Computed values

Compound  Space group  Case  lab value  Functional  Remark  Result
GeO2  I-4m2  -  GeO2 (P42/mnm): volume = 9.21 Å³/atom (diffraction)  LDA  -  atomic volume 15.9 Å3/atom
B2 YRh  Pm-3m  -  -  PBEsol  without LO-TO splitting  highest phonon wavenumber at q = 0 (without LO–TO splitting) 146 cm-1
Zr4TiO10  Immm  -  -  PBEsol  doubtful  effective mass of electrons 1.83 m_0
Se  P3121  under biaxial strain of +1% in the (0001) plane  unstrained Se (P3221): smallest direct gap = 1.95 eV (at an unstated temperature)  HSE06  -  computed minimum direct band gap 1.302 eV
In2GaP3  P3m1  -1% biaxial strain in the (0001) plane  -  GFN1-xTB (tight binding)  -  E_strained − E_unstrained 2.031 meV/atom; mean biaxial stress (tension positive) -1.325 GPa
Ta2AlLuO8  P2  -  -  PBE  -  effective mass of electrons 2.42 m_0
α-AlLiO2  R-3m  3 GPa  -  LDA (VWN)  -  mh* (harmonic average over directions) 1.745 m_0
cubic GeTe  Fm-3m  -  GeTe (R3m): bulk modulus = 36.7 GPa (resonant ultrasound spectroscopy at room temperature)  r²SCAN  -  bulk modulus B 52 GPa
FePdRbF5  Imma  -  -  r²SCAN  -  largest atomic spin magnetic moment 3.810 Bohr magnetons
CrB-type ZrCu  -  under biaxial strain of +1.5% in the (100) plane  -  r²SCAN  -  longest Cu–neighbour distance in the first coordination sphere 3.182 Å; out-of-plane strain normal to (100) -1.677 %
Ti2MnS2Se2  C2/m  -  -  SevenNet-0 (machine-learned potential)  -  formation energy from the elements -1.10 eV/atom
AlIn2P2As  P3m1  -  -  GFN1-xTB (tight binding)  -  C44 21.00 GPa
ZrSiTe  P4/nmm  -  -  LDA  doubtful  density of states N(E) averaged over approximately EF ± 0.2 eV 0.101 states/eV per atom
BAlN2  Pmn21  -  -  PBE0@PBE  -  computed minimum direct band gap 6.693 eV
SnC  R-3m  -  -  PBEsol  -  computed electronic band gap 0.00 eV
Mo2W2SSe7  Pm  -  -  LDA  -  atomic volume 19.3 Å3/atom
Cr3Ge2  P-6m2  -  -  LDA  -  atomic volume 13.2 Å3/atom
NbZrHfVO8  I-4  -  -  HSEsol  -  total magnetic moment per atom 0.17 μB/atom
AlB2-type TiB2  -  -  shear modulus = 262.6 GPa (single crystal, 300 K, rectangular parallelepiped resonance), Young's modulus = 560 GPa (298 K), C11 = 690 GPa (hexagonal, single crystal, 298 K), C12 = 56.5 GPa (single crystal, 300 K, rectangular parallelepiped resonance), C13 = 93 GPa (single crystal, dynamic resonance)  LDA  -  DOS at EF 0.131 states/eV per atom; G_Hill 277.9 GPa; Hill-averaged Young's modulus 626.6 GPa; C11 699.6 GPa; C12 79.42 GPa; C13 122.5 GPa
CuBa2Se3  P-6  4.5 GPa  -  PET-MAD-S 1.6 (machine-learned potential)  -  atomic volume 34.0 Å3/atom
ordered Sn0.5Ge0.5  F-43m  under biaxial strain of +1.5% in the (001) plane  -  PET-OMAD-S (machine-learned potential)  -  lowest q = 0 optical phonon frequency ν_opt (minus sign if imaginary) 221.2 cm-1
Zn2MgO3  Cmc21  under biaxial strain of +3% in the (001) plane  -  PBE  doubtful  mh* (harmonic average over directions) 0.776 m_0
tetragonal PbTiO3  P4mm  -  -  GW (G₀W₀@LDA)  -  computed minimum direct band gap 4.343 eV
TiZrHf2O8  I-4  under biaxial strain of -1.2% in the (100) plane  -  PBEsol  doubtful  effective mass of electrons 2.81 m_0
wurtzite AlP  -  -  AlP (F-43m): Debye temperature = 687 K (300 K)  PBE  -  shear sound speed (polycrystalline) 4.449 km/s; Debye temperature ΘD from the average sound velocity 535.3 K
Mo3TaS6Se2  Pm  +2% biaxial strain parallel to (001), zero out-of-plane strain  -  PBE+D3(BJ)  doubtful  density of states N(E) averaged over approximately EF ± 0.4 eV 0.244 states/eV per atom
WMo2  C2/m  +1% biaxial strain in the (001) plane  -  RPBE  -  density of states N(E) averaged over approximately EF ± 0.2 eV 0.542 states/eV per atom
ordered Zn0.25Cd0.75Se  P-43m  -  -  PBE0@PBE  -  computed minimum direct band gap 2.348 eV
zinc-blende Si0.5Ge0.5  -  -  Si0.5Ge0.5 (diamond-type random alloy, Fd-3m): highest zone-centre phonon = 490 cm⁻¹ (film, 300 K, Raman scattering)  rev-vdW-DF2  without LO-TO splitting  highest phonon wavenumber at q = 0 (without LO–TO splitting) 400 cm-1
ordered W0.5Mo0.5S2  -  atomically thin sheet, lattice parameters set to WMoSe4 values  -  Stillinger-Weber (force field)  -  lowest q = 0 optical phonon frequency ν_opt (minus sign if imaginary) 134.4 cm-1
TaHfSi4  F222  -  -  r²SCAN  -  density of states N(E) averaged over approximately EF ± 0.2 eV 0.214 states/eV per atom
MoTiS2Se2  P3m1  lattice parameters set to WMoS2Se2 values  -  LDA+SOC  -  DOS at EF 0.275 states/eV per atom